DFT results

1T-cobalt ditelluride
functional: LAK
theoretical Eg: 0.00 eV
experimental value: CoTe2 (Pnnm): band gap 0 eV (a metal, no gap)

Pb2TiSnO6 (lead titanium tin oxide) (Fm-3m)
functional: r²SCAN+rVV10
remark: doubtful
direction-averaged hole mass mh (harmonic mean): 0.844 m_e

In3GaSe4 (P3m1), -1.5% uniaxial strain along [1-100], other dimensions held
functional: PBE+D3(BJ)
average nearest-neighbor distance: 2.605 angstrom
minimum first-shell distance around In: 2.623 angstrom
maximum first-shell In–neighbour separation r_max: 2.785 angstrom

Co-Ni-Al compound CoNiAl2 (Pm), -1.6% (001) biaxial strain
functional: PBEsol
unit cell dimension a: 4.241 angstrom
unit cell dimension b: 2.722 angstrom
lattice parameter c: 8.163 angstrom
density ρ: 6.065 g cm⁻³
average nearest-neighbor distance: 2.411 angstrom
minimum first-shell distance around Co: 2.354 angstrom

Br2 Cl1 Cs1 Sc1 (P4/mmm), ε_biax = +2.25% in the (110) plane, all other strains zero
functional: rev-vdW-DF2
theoretical Eg: 0.00 eV

Tm-Ti-Fe-Ni compound TmTiFe10Ni (Imm2)
functional: PBE
volume: 12.8 Å³/atom

As4 B2 Ba3 (P2_12_12_1)
functional: PBE
theoretical direct band gap: 1.405 eV

Mg2Zn5O7 (magnesium zinc oxide) (Cm), +2.4% (001) biaxial strain
functional: PBEsol
unit cell dimension a: 14.30 angstrom
unit cell dimension b: 3.316 angstrom
lattice parameter c: 7.791 angstrom
density ρ: 4.753 g cm⁻³
average nearest-neighbor distance: 1.984 angstrom
minimum first-shell distance around O: 1.976 angstrom

CdZnS2 (R3m)
functional: HSE06@PBE
theoretical direct band gap: 2.371 eV

Al2 S1 Se1 (R3m)
functional: PET-OMat-S+D3(BJ) (machine-learned potential)
formation energy from the elements: -0.77 eV/atom

CaH12O6Br2 (P321), +0.5% uniaxial strain along [0001]
functional: PBEsol
remark: without LO-TO splitting
highest optical phonon frequency at Γ: 3514 cm⁻¹

ScNi2Si3 (I4/mmm)
functional: PBE
unit cell dimension a: 3.799 angstrom
lattice parameter c: 23.72 angstrom

Cd2 S1 Se1 (P3m1), +0.75% (0001) biaxial strain
functional: SevenNet-l3i5 (machine-learned potential)
remark: without LO-TO splitting
highest optical phonon frequency at Γ: 240 cm⁻¹

AgHF2 (silver hydrogen fluoride) (R-3m)
functional: GW (G0W0 from PBE)
theoretical Eg: 4.56 eV

A15 Ti3Ir
functional: PBE
remark: without LO-TO splitting
highest optical phonon frequency at Γ: 318 cm⁻¹

K2TaNbO6 (potassium tantalum niobium oxide) (R3m), +1.5% (0001) biaxial strain
functional: PBE
volume: 13.5 Å³/atom